Na4Mn2(P2O7)F6 (P2/c): calculated and measured properties

Volume: calculated: r2SCAN+U 12.11 Å³/atom | expt.: 12.07 Å³/atom (293 K, diffraction); 12.12 Å³/atom (100 K, diffraction)